Calculated properties

## GdScSi [#139]
PBEsol results
D(E) averaged from about 0.2 eV below to about 0.2 eV above EF: 0.836 states/eV per atom
spin polarisation of the electronic states near the Fermi level: 14.60 %
maximum spin magnetic moment on a single atom: 6.992 μB

## MoPd7 [#139], (100) in-plane biaxial strain of -2.25%
rev-vdW-DF2 results
D(E) averaged from about 0.2 eV below to about 0.2 eV above EF: 0.913 states/eV per atom

## Y4Po3Te [Pm-3m]
HISS results
D(E) averaged from about 0.2 eV below to about 0.2 eV above EF: 0.673 states/eV per atom

## MnRuV4 [#123], +3% [100]/[001] shear strain
mTASK results
D(E) averaged from about 0.2 eV below to about 0.2 eV above EF: 0.535 states/eV per atom

## LaFeCuAl5 [Imm2], +2.25% shear strain between [001] and [010]
PBEsol results
D(E) averaged from about 0.2 eV below to about 0.2 eV above EF: 0.502 states/eV per atom
energy difference ΔE with respect to the unstrained lattice: 1.385 meV per atom
shear component of the stress tensor: 1.159 GPa

## TaW7 [#123]
LDA results
D(E) averaged from about 0.2 eV below to about 0.2 eV above EF: 0.364 states/eV per atom

## MnS3Sn [#11]
LDA results
D(E) averaged from about 0.2 eV below to about 0.2 eV above EF: 0.374 states/eV per atom
spin polarisation of the electronic states near the Fermi level: -64.70 %
maximum spin magnetic moment on a single atom: 2.524 μB

## NiAl [R-3m]
PBEsol results
D(E) averaged from about 0.2 eV below to about 0.2 eV above EF: 0.401 states/eV per atom
Fermi-surface average of vF: 6.219 10⁵ m/s
Voigt–Reuss–Hill shear modulus: 67.83 GPa
E_VRH: 177.9 GPa
single-crystal elastic constant C11: 242.6 GPa
single-crystal elastic constant C12: 108.0 GPa
lab value: NiAl (Pm-3m): shear modulus = 71.5 GPa (polycrystal, 295 K); NiAl (B2, Pm-3m): Young's modulus = 206 GPa

## AlCo3Nb2 [#123], (110) in-plane biaxial strain of +3%
OFR2 results
D(E) averaged from about 0.2 eV below to about 0.2 eV above EF: 0.881 states/eV per atom

## CuNb2Se6 [#12]
MVS results
D(E) averaged from about 0.2 eV below to about 0.2 eV above EF: 0.418 states/eV per atom

## Au3Ca2Ga [#166]
LDA results
D(E) averaged from about 0.2 eV below to about 0.2 eV above EF: 0.487 states/eV per atom

## YMnCuP2 [I-4m2]
vdW-DF results
remark: not the ground state
D(E) averaged from about 0.2 eV below to about 0.2 eV above EF: 0.541 states/eV per atom
spin polarisation of the electronic states near the Fermi level: -34.65 %
maximum spin magnetic moment on a single atom: 1.714 μB